Calculated properties

cubic scandium nitride | SCAN | cell parameter a 4.492 Å; vs measured: a = 4.498 Å (powder X-ray diffraction)
FeAl2O4 [Fd-3m] | B3LYP | bulk modulus 198 GPa; vs measured: bulk modulus = 193.9 GPa (normal spinel, literature compression study)
Heusler Co₂MnSi | r²SCAN | enthalpy of formation -0.49 eV atom⁻¹; vs measured: formation enthalpy = -169.6 kJ/mol, or -0.4394 eV/atom (powder, 298 K, high-temperature direct synthesis calorimetry)
rhombohedral manganese bismuth telluride [R-3m] | HSE06+D3 (remark: D3 may have made this false) | volume per atom 29.8 A^3/atom; vs measured: volume = 31.69 Å³/atom (diffraction)
zircon lutetium orthovanadate | r2SCAN+rVV10 | cell parameter a 6.991 Å | c 6.203 Å; vs measured: a = 7.026, c = 6.231 Å (zircon)
KDP-type ammonium dihydrogen arsenate | GGA-PBEsol | cell parameter a 7.488 Å | c 8.155 Å; vs measured: a = 7.694, c = 7.72 Å (tetragonal, paraelectric, 298 K)
chalcopyrite silver gallium selenide | r2SCAN+D4 | cell parameter a 5.992 Å | c 10.934 Å; vs measured: a = 5.985, c = 10.9 Å (chalcopyrite, 298 K)
demicheleite-(Cl) (bismuth sulfochloride), lattice parameters and atomic positions from r2SCAN+rVV10 | an optimally tuned hybrid with spin-orbit coupling | theoretical energy gap 2.11 eV; vs measured: band gap = 1.89 eV (SbSI type)
Al2W3O12 [Pbcn] | GGA-PBEsol | cell parameter a 12.676 Å | b-axis lattice constant 9.092 Å | c 9.182 Å
tetragonal Ag5 Cs1 Te3 [P4₂/mnm] | r2SCAN+D4 | volume per atom 27.3 A^3/atom; vs measured: volume = 27.51 Å³/atom (diffraction)
cubic zinc chromite [Fd-3m] | RPBE | static dielectric constant 11.7
orthorhombic lead hafnate [Pbam] | LAK | G (polycrystalline average) 80.5 GPa | Young's modulus of a randomly oriented polycrystal 201 GPa | isotropic Poisson's ratio 0.250 | stiffness matrix element C11 205 GPa | stiffness matrix element C12 82.3 GPa | stiffness matrix element C13 66.6 GPa
rock-salt yttrium antimonide | r²SCAN | cohesive energy per atom 4.73 eV atom⁻¹; vs measured: cohesive energy = 911 kJ/mol, or 4.72 eV per atom (heats of formation)
tetragonal lanthanum copper oxytelluride [P4/nmm] | GGA-PBE | enthalpy of formation -1.88 eV atom⁻¹
zinc-blende CuCl [F-43m] | vdW-DF2 (remark: without LO-TO splitting) | top zone-centre optical mode 99 cm-1; vs measured: highest zone-centre phonon = 173 cm⁻¹ (single crystal, 80 K, Raman)
YCrO4 [I41/amd] | r2SCAN+U, Reuss's bound at 300 K | bulk modulus 131 GPa; vs measured: bulk modulus = 136 GPa (zircon, powder, 300 K, high-pressure XRD)
monoclinic I6 Te1 Tl2 [P2₁/c] | r2SCAN-L | enthalpy of formation -0.44 eV atom⁻¹
La3Se4 [I-43d] | r2SCAN+rVV10 | cell parameter a 9.057 Å; vs measured: a = 9.06 Å (diffraction)
HgIn2Se4 [I-4] | vdW-DF3-opt2 | enthalpy of formation -0.42 eV atom⁻¹
C14 TiCr₂ [P6₃/mmc] | r2SCANh | volume per atom 13.3 A^3/atom; vs measured: volume = 14.05 Å³/atom (diffraction)
dwornikite (NiSO₄·H₂O) | PBE+D3 (remark: D3 may have made this false) | volume per atom 9.6 A^3/atom; vs measured: volume = 9.49 Å³/atom (113 K, diffraction)
tetragonal Ba3 Cl1 In1 S4 [I4/mcm] | BLYP | volume per atom 30.7 A^3/atom; vs measured: volume = 27.93 Å³/atom (296 K, diffraction)
orthorhombic magnesium indium sulfide [Imma] | r2SCAN+D4 | G (polycrystalline average) 29.2 GPa | Young's modulus of a randomly oriented polycrystal 77.7 GPa | isotropic Poisson's ratio 0.330
beta-brass (CuZn) | B3LYP | enthalpy of formation -0.08 eV atom⁻¹; vs measured: formation enthalpy = -23.9 kJ/mol
D03-ordered triiron aluminide | LDA | stiffness matrix element C33 323 GPa | stiffness matrix element C44 174 GPa | stiffness matrix element C66 174 GPa; vs measured: C44 = 124.8 GPa (DO3)
BiMn2O5 [Pbam] | r2SCAN+U, with HSE06's ε∞ | static dielectric constant 25.5
InBr [Cmcm] | BEEF-vdW | cell parameter a 4.686 Å | b-axis lattice constant 13.181 Å | c 4.808 Å; vs measured: a = 4.46, b = 12.39, c = 4.73 Å (diffraction, on the paper's own axes)
T′-neodymium cuprate [I4/mmm] | HSE06+D3 | enthalpy of formation -2.74 eV atom⁻¹
vuorelainenite (MnV₂O₄) | GGA-PBEsol | volume per atom 10.3 A^3/atom; vs measured: volume = 11.04 Å³/atom (diffraction)
tetragonal thallium selenoiodide [P4/mnc] | rVV10 | theoretical minimum direct energy gap 1.31 eV; vs measured: band gap = 1.86 eV
Ca3Cr2Si3O12 [Ia-3d] | BEEF-vdW | volume per atom 11.2 A^3/atom; vs measured: volume = 10.79 Å³/atom (diffraction)
L12 ScRh₃ | PET-MAD (a learned potential that was trained on r2SCAN), at its own relaxed structure and not DFT's | enthalpy of formation -0.65 eV atom⁻¹; vs measured: formation enthalpy = -206.8 kJ/mol (powder, direct synthesis calorimetry)